Simulation summary

## Li2CdCl2Br2 [Cmmm], lattice fixed to that of Li2MgCl2Br2
PBEsol results
remark: without LO-TO splitting
top optical phonon: 315 cm-1

## Sc2InYN4 [Cmmm]
PBEsol results
bulk modulus: 191 GPa

## Ir3Ga2Al [P4/mmm]
HSE06 results
remark: without LO-TO splitting
top optical phonon: 387 cm-1

## AgZn2AlSO3 [Cm]
r2SCAN+D4 results
energy of formation: -1.60 eV/atom

## YHf2B6 [P6/mmm]
PBEsol results
elastic constant C33: 417.0 GPa
elastic constant C44: 238.5 GPa
Poisson's ratio (Hill average): 0.134
longitudinal speed of sound in a polycrystal: 7.612 km/s
transverse speed of sound in a polycrystal: 4.950 km/s
elastic Debye temperature: 741.3 K

## Sc4PAs3 [Cmmm]
r2SCAN-L results
density of states within about 0.2 eV of the Fermi level: 0.114 states/eV per atom

## BaCa2Sb2 [P-3m1]
r2SCAN results
calculated band gap: 1.52 eV

## CoIr3Sb4Te4 [R3], -1.2% biaxial strain in the (0001) plane
r2SCAN results
lowest optical phonon at the zone centre (negative if imaginary): 93.44 cm⁻¹

## Zr8LiPdAg2 [I4/mmm]
HSE06 results
calculated band gap: 0.00 eV

## In2GaP3 [P3m1]
GFN1-xTB (tight binding) results
volume: 24.9 Å³/atom

## TaNb3V4Al4 [Pmm2]
r2SCAN results
energy of formation: -0.25 eV/atom

## Li2PdIn [F-43m]
PBEsol results
volume: 15.7 Å³/atom

## HgZnCdSe3 [Cc]
LDA results
remark: doubtful: it includes the strain energy of another functional's geometry
energy of mixing from HgZn2Se3 and HgCd2Se3 in the Cc structure: 1.723 meV/atom

## VW [Pm-3m]
LAK results
energy of formation: -0.05 eV/atom

## NiCo2Sn2 [P3m1]
PET-OMat-S (machine-learned potential) results
shear modulus (Hill average): 52.70 GPa
Young's modulus (Hill average): 138.9 GPa
elastic constant C11: 202.8 GPa
elastic constant C12: 113.9 GPa
elastic constant C13: 62.29 GPa
elastic constant C33: 258.2 GPa

## FeCo3Cu2 [P2/m]
PBEsol results
bulk modulus: 202 GPa

## InGaV2O8 [C2/m]
PBEsol results
mean electronic relative permittivity: 4.297
mean lattice thermal conductivity at 300 K: 9.468 W/(m K)
mean lattice thermal conductivity at 300 K with a single isotope of each element: 9.491 W/(m K)
long-wavelength refractive index (mean over directions): 2.073

## Zr3GeO8 [I-42m]
PBEsol results
static permittivity: 24.6

## Cs3K2AgSb2 [R-3m]
HSE06 results
volume: 42.5 Å³/atom

## TiCd2 [P4/nmm]
r2SCAN results
Drude plasma energy (mean over directions): 4.984 eV
Drude plasma energy (in the basal plane): 5.315 eV
Drude plasma energy (along c): 4.243 eV
resistivity times mean free path, ρλ (mean over directions): 14.24 10⁻¹⁶ Ω m²
resistivity times mean free path, ρλ (in the basal plane): 13.18 10⁻¹⁶ Ω m²
resistivity times mean free path, ρλ (along c): 16.99 10⁻¹⁶ Ω m²

## InGaAlAs3 [P3m1]
PET-MAD-S 1.6+D3(BJ) (machine-learned potential) results
remark: without LO-TO splitting
top optical phonon: 369 cm-1

## LaRhC2 [Amm2]
HSE12+SOC results
calculated band gap: 0.00 eV

## Ta2Mo2CN3 [Pmm2]
PBEsol results
calculated band gap: 0.00 eV

## Mg2Ge [P-62m]
PET-MAD-S 1.6 (machine-learned potential) results
volume: 19.7 Å³/atom

## Rb2PbZnF6 [Fm-3m]
PBEsol results
volume: 17.4 Å³/atom

## Sc4Pt4BiSb3 [P-43m]
r2SCAN results
longitudinal speed of sound in a polycrystal: 4.487 km/s
transverse speed of sound in a polycrystal: 2.419 km/s
elastic Debye temperature: 288.1 K

## gallium arsenate (GaAsO4) [C2221]
r2SCAN-L results
volume: 14.5 Å³/atom
observed: GaAsO4 (P3121): volume 13.61 Å³/atom (173 K, diffraction)

## SrZnSi [P63/mmc]
rev-vdW-DF2 results
remark: without LO-TO splitting
top optical phonon: 281 cm-1

## RaSr2Se3 [P-3m1], +2% biaxial (11-20) strain at constant perpendicular cell length
PBEsol results
remark: without LO-TO splitting
top optical phonon: 169 cm-1

## NaAg3TiS4 [P-43m]
PBEsol+DMFT results
largest lasting moment of a d shell in the paramagnet: 0.000 μB
largest instantaneous moment of a d shell: 1.503 μB

## SrCaAuBi [F-43m]
MACE-MPA-0 (machine-learned potential) results
lowest optical phonon at the zone centre (negative if imaginary): 48.50 cm⁻¹

## BaBiSbO6 [P312]
MS-PBEl results
energy of formation: -1.60 eV/atom